CuAgZn (P3m1)
functional: DFT (PBEsol)
frequency of the lowest Γ-point optical mode (negative values denote imaginary frequencies): 71.62 cm-1
basal-plane ρe-ph at room temperature: 4.652 micro-ohm cm
phonon-limited resistivity along the c axis at room temperature: 4.105 micro-ohm cm
λ: 0.290

ordered Hf1.25Zr0.75O (Cm)
functional: SevenNet-0 (machine-learned potential)
highest zone-center phonon frequency of the computed cell: 646.1 cm-1
excess enthalpy over a mechanical mixture of Pnnm Zr2O and Pnnm Hf2O: -15.03 meV/atom

chalcopyrite silver indium ditelluride, ε_[110] = +0.75%, uniaxial
functional: r2SCAN meta-GGA
remark: without LO-TO splitting
highest phonon wavenumber at q = 0 (without LO–TO splitting): 163 cm-1
lab value: unstrained AgInTe2 (I-42d): highest zone-centre phonon 168 cm⁻¹ (far-infrared reflectivity)

K2Li4LaAcAs4 (C2/m), +1% biaxial strain in the (001) plane
functional: DFT (PBEsol)
remark: doubtful
total (electronic + ionic) dielectric constant: 21.0

Sc2Ni3Rh3B4 (Cmmm)
functional: HISS
shear sound speed (polycrystalline): 4.205 km s⁻¹
Debye temperature from elastic wave velocities: 619.8 K

PbAl2BaO6 (R-3)
functional: r2SCAN meta-GGA
remark: without LO-TO splitting
highest phonon wavenumber at q = 0 (without LO–TO splitting): 605 cm-1

FeN2 (iron pernitride) (Pnnm), in the RuN2 lattice
functional: PBEsol+SOC
density of states N(E) averaged over approximately EF ± 0.2 eV: 1.187 states/eV per atom
largest local spin magnetic moment μ_spin: 1.692 μB
maximum magnitude of the site-projected orbital moment: 0.059 μB

Zr2GaC (R3m)
functional: DFT (PBEsol)
remark: doubtful: the cell's symmetry or starting geometry may have kept it from a lower structure
basal-plane ρe-ph at room temperature: 20.54 micro-ohm cm
phonon-limited resistivity along the c axis at room temperature: 120.0 micro-ohm cm
λ: 0.414
conduction-electron mean free path at room temperature: 7.176 nm